Computed values

| formula | symmetry | system | observed | functional | remark | result |
|---|---|---|---|---|---|---|
| Cs2ZrBr5I | I4mm | +1.6% biaxial strain in the (100) plane, other dimensions held | - | r²SCAN | - | E_strained − E_unstrained 1.469 meV per atom; direction-averaged in-plane stress σip (positive for tension) 0.359 GPa |
| molybdenum aluminum nitride (MoAlN2) | I4_1/amd | - | - | r²SCAN | - | cell volume per atom 9 Å³/atom |
| magnesium strontium zinc oxide (MgSrZn2O4) | I-42m | - | - | PBEsol | - | cell volume per atom 13 Å³/atom |
| rubidium sodium rhodium iodide (Rb2NaRhI6) | P-3m1 | - | - | PBEsol | doubtful | average electron effective mass 0.74 m_e |
| InGa3As4 | Amm2 | - | - | MS-B86bl | doubtful: it includes the strain energy of another functional's geometry | E_f -0.3 eV per atom |
| Mg2Cu3In | Cmmm | - | - | PET-OMat-S (machine-learned potential) | - | cell volume per atom 16 Å³/atom |
| Ba4Ge3O10 | I4/mmm | +1.5% uniaxial strain along [110] | - | r²SCAN | - | calculated minimum vertical band gap 1.195 eV |
| ordered Al0.75Ga0.25O | P1 | +1.2% uniaxial strain along [001] | - | r²SCAN | - | cell volume per atom 15 Å³/atom |
| TaNO | I41md | - | TaNO (P21/c): volume 10.66 Å³/atom (diffraction) | PET-MAD-S 1.6+D3(BJ) (machine-learned potential) | - | cell volume per atom 13 Å³/atom |
| Ti-Ta compound Ti2Ta3 | C2/m | - | - | HSE06 | - | E_f 0.1 eV per atom |
| Ca-Sc-Au-Pb compound CaScAu2Pb2 | P-3m1 | - | - | PET-OMat-S (machine-learned potential) | - | C44 16.80 GPa; ν_VRH 0.351; polycrystalline longitudinal elastic wave velocity vl 2.612 km s⁻¹; isotropic aggregate VS 1.252 km s⁻¹; θD from the mean sound velocity 143.7 K |
| CdHg4STe4 | Imm2 | - | - | PET-MAD-S 1.6 (machine-learned potential) | - | cell volume per atom 33 Å³/atom |
| BeCdZn2Se4 | Pmm2 | - | - | PBEsol | - | incompressibility 64 GPa |
| strontium bismuth oxide (SrBi2O4) | C2/m | +1% uniaxial strain along [001] | - | PET-MAD-S 1.6+D3(BJ) (machine-learned potential) | - | frequency of the lowest Γ-point optical mode (negative values denote imaginary frequencies) 35.68 cm⁻¹ |
| Ta-Ir-Cu compound TaIrCu | Cmcm | - | - | PET-OMAD-S (machine-learned potential) | - | cell volume per atom 15 Å³/atom |
| Sb2S2Se | R-3m | at 1.5 GPa | - | r2SCAN+D3(BJ) | without LO-TO splitting | highest phonon wavenumber at q = 0 (without LO–TO splitting) 288 cm⁻¹ |